Computed values

Q: What does MACE-MPA-0 (machine-learned potential) give for rhombohedral ferric oxide (R3̄c)?
A: The average volume per atom is 11 A^3/atom.
In experiments on Fe2O3 (C2/c), the volume is 10.07 Å³/atom (293 K, diffraction).

Task: estimate the PBE result for FePd2PtNi4 (P4mm) (+2.25% uniaxial strain along [001], other dimensions held).
Answer: average nearest-neighbor distance 2.567 Å, shortest bond length from Pt to its first coordination sphere 2.604 Å and longest Pt bond length in the first coordination shell 2.810 Å

Task: estimate the PBEsol result for trigonal InGa₅As₆ (P31m).
Answer: E_f -0.3 eV atom⁻¹

Q: What does PBEsol give for L12 YPt3 (Pm-3m)?
A: The E_f is -1.0 eV atom⁻¹.
When it is measured, the formation enthalpy is -347.6 kJ/mol (direct synthesis calorimetry).

Q: What does GFN1-xTB (tight binding) give for trigonal GeSi₃ (P3m1) (ε_biax = -1% in the (101̄0) plane) (remark: without LO-TO splitting)?
A: The maximum zone-center phonon frequency (no LO-TO splitting) is 456 1/cm.
Measurements on Si0.75Ge0.25 (diamond-type random alloy, Fd-3m) find a highest zone-centre phonon of 502 cm⁻¹ (film, 300 K, Raman scattering).

Task: estimate the PBE result for rhombohedral InGaBi₂ (R3m) (constrained to the InGaSb₂ lattice).
Answer: D(E_F) 0.095 states/eV per atom

Task: estimate the vdW-DF-cx result for α-GeSe (Pnma).
Answer: average volume per atom 24 A^3/atom
Experimentally, GeSe (Pnma) has a volume of 22.57 Å³/atom (diffraction).

Task: estimate the PBEsol result for rhombohedral GaAl₄P₅ (R3m) (+3% (0001) biaxial strain, out-of-plane dimension fixed).
Answer: directionally averaged hole effective mass (harmonic mean) 0.305 m_e, elastic strain energy 22.68 meV per atom and direction-averaged in-plane stress σ_ip (positive for tension) 5.630 GPa

Q: What does PBEsol give for a nanosheet of ZrSnSe₂Te₂ (+3% equibiaxial in-plane strain)?
A: The DOS near E_F (about ±0.2 eV) is 0.292 states/eV per atom, the elastic strain energy is 15.35 meV per atom and the mean in-plane 2D stress (positive = tensile) is 1.764 N/m.

Task: estimate the PET-MAD-S 1.6 (machine-learned potential) result for monoclinic InAlNSb (Cm).
Answer: average volume per atom 20 A^3/atom

Q: What does PBEsol give for orthorhombic PtPd₇Si₄ (Pmm2) (constrained to the PtNi₇Si₄ lattice)?
A: The DOS near E_F (about ±0.4 eV) is 0.333 states/eV per atom.

Task: estimate the PBE result for hexagonal SnGe₂ (P6̄m2) (ε_biax = +1% in the (0001) plane).
Answer: elastic strain energy 1.811 meV per atom and direction-averaged in-plane stress σ_ip (positive for tension) 1.040 GPa

Task: estimate the SevenNet-l3i5 (machine-learned potential) result for TaVTe8 (P422) (+3.6% biaxial strain in the (110) plane, other dimensions held).
Answer: elastic strain energy 8.722 meV per atom and direction-averaged in-plane stress σ_ip (positive for tension) 1.041 GPa

Q: What does MACE-MPA-0+D3(BJ) (machine-learned potential) give for monoclinic Se₅S (C2) (remark: doubtful: it relaxed to a cell whose proportions differ from the given one's by over 8%)?
A: The lowest zone-center optical phonon frequency (negative if imaginary) is 36.93 1/cm.

Task: estimate the SevenNet-0 (machine-learned potential) result for monoclinic FeIrPtNi (P2/m) (remark: not the ground state).
Answer: average volume per atom 13 A^3/atom

Q: What does PET-OMat-S (machine-learned potential) give for wurtzite InSb (P63mc) (+2.4% uniaxial strain along [11-20])?
A: The average volume per atom is 37 A^3/atom.
In the lab, unstrained InSb (F-43m) shows a volume of 33.98 Å³/atom (diffraction).

Task: estimate the rev-vdW-DF2 result for trigonal Ge₂Ga₂Te₅ (P3̄m1).
Answer: average volume per atom 27 A^3/atom

Q: What does PBEsol give for tetragonal HfSnO₄ (P4̄m2)?
A: The computed E_gap is 1.7 eV.

Q: What does LDA give for orthorhombic MgHgSeTe (Pmm2)?
A: The average volume per atom is 29 A^3/atom.

Q: What does PBEsol give for monoclinic Ag₂NiSn (Pm)?
A: The avg. NN distance at the Ni site (12 neighbors) is 2.826 Å.

Q: What does PET-OMat-S (machine-learned potential) give for orthorhombic W₃MoGeSi₇ (Amm2)?
A: The E_f is -0.3 eV atom⁻¹.

Q: What does PET-OMat-S (machine-learned potential) give for orthorhombic LiLaPbP₂ (Pmmm)?
A: The lowest zone-center optical phonon frequency (negative if imaginary) is -38.70 1/cm.

Q: What does HSE06@PBE give for a nanosheet of palladium diselenide?
A: The computed E_gap is 2.1 eV.

Task: estimate the r²SCAN result for orthorhombic silica (Ima2).
Answer: average volume per atom 18 A^3/atom
Experiment gives SiO2 (P3121) a volume of 12.58 Å³/atom (diffraction).